DFT results

With DFT (PBEsol), we obtain for YZnPb (#74) a cell volume per atom of 23.1 Å^3/atom.

Calculations on Ge₂HfTiO₆ (#225) with AM05 yield a cell volume per atom of 12.3 Å^3/atom.

Calculations on TaVO₅ (#11) with r2SCAN meta-GGA yield a cell volume per atom of 12.9 Å^3/atom. In the lab, TaVO5 (Pnma) shows a volume of 16.19 Å³/atom (diffraction).

Calculations on HfGeO₄ (#113) with DFT (PBE) yield a CBM effective mass of 0.40 m0.

Calculations on Si₃Sn (#115) (+1.6% biaxial strain in the (001) plane) with DFT-LDA (remark: without LO-TO splitting) yield an ω_max(Γ) of 445 cm⁻¹.

Calculations on In₃SbP₂ (#119) (-1.5% biaxial strain in the (110) plane) with DFT (PBE) yield a strain energy of 2.793 meV/atom and an average in-plane normal stress (+ tensile, − compressive) of -1.067 GPa.

With r2SCAN meta-GGA, we obtain for RuMo (#187) (on the lattice of RuIr) a DOS within ~0.2 eV of E_F of 0.836 states/eV per atom and an average Fermi velocity of 5.427 10⁵ m/s.

With PBE+D3(BJ), we obtain for SnSSe (#164) (on the lattice of WSSe) a DOS within ~0.2 eV of E_F of 0.503 states/eV per atom, an elastic stiffness c11 of 107.2 GPa, an elastic stiffness c12 of 38.95 GPa, an elastic stiffness c13 of 69.42 GPa, an elastic stiffness c33 of 120.6 GPa and an elastic stiffness c44 of -7.84 GPa.

Calculations on RuMoN₂ (#166) with r2SCAN meta-GGA yield a DOS within ~0.2 eV of E_F of 0.725 states/eV per atom and an average Fermi velocity of 4.419 10⁵ m/s.

With DFT (PBEsol), we obtain for Y₂Ga₃N₅ (#166) a ρ_calc of 6.689 g/cm^3, a mean nearest-neighbour distance of 2.220 Å, a unit cell dimension a of 3.220 Å, a c lattice constant of 37.91 Å and a mean bond length between the Ga site and its 6 nearest neighbours of 2.197 Å.

Calculations on Y₂InGaSe₆ (#187) with DFT (PBEsol) yield a ρ_calc of 5.154 g/cm^3, a mean nearest-neighbour distance of 2.649 Å, a unit cell dimension a of 4.413 Å, a c lattice constant of 15.98 Å and an avg. 1NN shell distance (Se site) of 2.703 Å.

Calculations on YLuCl₆ (#5) (-1% uniaxial strain along [100]) with PBE0 yield a calculated direct gap E_g,dir of 6.874 eV.

With DFT (PBEsol), we obtain for RbGeBrI₂ (#8) (+1.2% uniaxial strain along [001]) a reciprocal of the direction-averaged inverse hole effective mass of 0.131 m0, a strain energy of 0.277 meV/atom and a uniaxial tensile stress (negative in compression) of 0.237 GPa.

With DFT (PBEsol), we obtain for NbWC (#156) a DOS within ~0.2 eV of E_F of 0.356 states/eV per atom, an average Fermi velocity of 6.349 10⁵ m/s, a modulus of rigidity (Hill average) of 159.4 GPa, an isotropic Young's modulus in the Voigt–Reuss–Hill (VRH) scheme of 402.3 GPa, an elastic stiffness c11 of 517.9 GPa and an elastic stiffness c12 of 136.3 GPa.

Calculations on wurtzite AlN (P63mc) with PBE0 yield a calculated direct gap E_g,dir of 6.274 eV. Experimentally, AlN (P63mc) has a band gap of 6.3 eV (wurtzite, 298 K).

Calculations on Pd₂InSb (#51) (+2% biaxial strain in the (010) plane) with r2SCAN meta-GGA yield a DOS within ~0.2 eV of E_F of 0.466 states/eV per atom.